Simulation summary

At the HSE03 level, rhombohedral intermetallic Sr4Ag (R-3m) shows a density of states within about 0.4 eV of the Fermi level of 0.954 states/eV per atom. At the DFT-PBEsol level, cubic Cr4CuTe8 (chromium copper telluride) (F-43m) shows a density of states within about 0.4 eV of the Fermi level of 0.394 states/eV per atom, a spin polarisation near the Fermi level of 36.12 % and a largest spin moment on one atom of 2.750 μB. At the MACE-MPA-0 (machine-learned potential) level, monoclinic Ba3Pd2Ge4 (barium palladium germanide) (C2/m) (remark: without LO-TO splitting) shows a highest zone-center phonon frequency of 181 cm⁻¹. According to r²SCAN+rVV10, the point defect Pd_Pt in tetragonal intermetallic BaMgPt2Al (I-4m2) (site fraction 1/10) (remark: doubtful: it includes the strain energy of another functional's geometry) has a substitution energy of 0.64 eV. At the DFT-PBEsol level, a neutral H interstitial in Pu2O2S (P-3m1) (30-atom cell, from the pure elements) shows a formation energy of 0.05 eV. According to SevenNet-0 (machine-learned potential), monoclinic Sn3Ge3S2Te4 (Cm) has a formation energy of -0.22 eV per atom. At the DFT-PBEsol level, orthorhombic intermetallic SrPd2Al(010) (Pmmn) (6.9 Å thick film) shows a work function of 3.66 eV. At the DFT-PBEsol level, the point defect Pt_Cu in tetragonal intermetallic Pd3CuGa2 (P4/mmm) (site fraction 1/4) shows a substitution energy of 0.18 eV. At the PET-OMAD-S (machine-learned potential) level, tetragonal intermetallic Mg3Ag4Al (I4/mmm) shows a formation energy of -0.23 eV per atom. According to DFT-HSE06, tetragonal intermetallic Zr4AgZn(110) (P4/mmm) (9.2 Å thick film) has a density of states within about 0.2 eV of the Fermi level of 0.795 states/eV per atom. At the DFT-HSE06 level, the point defect Si_Au^{×} in monoclinic AuCuSi2 (gold copper silicide) (P2/m) (32-atom supercell, referenced to the pure elements) (remark: doubtful: it includes the strain energy of another functional's geometry) shows a formation energy of 1.93 eV. At the MACE-MPA-0 (machine-learned potential) level, rhombohedral Al2NP (R3m) shows a lowest optical phonon at the zone centre (negative if imaginary) of 157.8 cm⁻¹. According to DFT-r2SCAN, the (001) surface of PdPS (P213) (14.5 Å film) has a density of states within about 0.2 eV of the Fermi level of 0.330 states/eV per atom. According to optB86b-vdW, the point defect Sb_Te (next to 4 Cd) in trigonal Mg3Cd3Se4Te2 (P3m1) (site fraction 1/8) (remark: doubtful: the moment doesn't fit the electron count, so bands are partly filled on this k-mesh) has a calculated gap between filled and empty levels of 0.000 eV. Measurements on Na3Cu2SbO6 (C2/m) find a = 5.676, b = 8.866, c = 5.838 Å (X-ray diffraction, on the paper's own axes). At the DFT-r2SCAN level, Na3Cu2SbO6 (C2/m) (remark: not the ground state) shows a lattice constant a of 5.740 Å, a lattice constant b of 8.834 Å and a lattice constant c of 5.835 Å. In experiments on BN (h-BN, P63/mmc), the band gap is 6.1 eV. At the SG4 level, w-BN (P63mc) shows a calculated widest gap near the Fermi level of 4.901 eV and a calculated gap between filled and empty levels of 4.901 eV. At the DFT-PBEsol level, the point defect Sr_In in pyrochlore indium germanate (site fraction 1/8) shows a substitution energy of -1.27 eV. According to DFT-HSE06, tetragonal intermetallic HfTi2Al2(100) (P4/mbm) (7.4 Å thick film) has a calculated band gap of 0.00 eV. At the r²SCAN+SOC level, tetragonal intermetallic ZrPdAg(110) (I4mm) (12.3 Å thick film) shows a work function of 4.25 eV. At the PET-OMat-S (machine-learned potential) level, NbCuAl (I4mm) shows a volume of 15.0 Å³ per atom. According to EV93, the point defect Ni_Zn in wurtzite-derived zinc silicon nitride (site fraction 1/8) has a net spin moment of the cell of 1.998 μB and a largest spin moment on one atom of 1.493 μB. At the TASK level, a neutral Ar interstitial in antiperovskite Rb3AuO (Pm-3m) (40-atom cell) shows a calculated widest gap near the Fermi level of 1.309 eV and a calculated gap between filled and empty levels of 1.309 eV. According to vdW-DF3-opt2, cubic intermetallic MgYScAl(110) (F-43m) (5.0 Å thick film) has a work function of 3.67 eV. According to MS1, a (100)-oriented surface of tetragonal PbTe2 (lead telluride) (I4/mcm) (3.4 Å thick film) has a density of states within about 0.2 eV of the Fermi level of 0.776 states/eV per atom.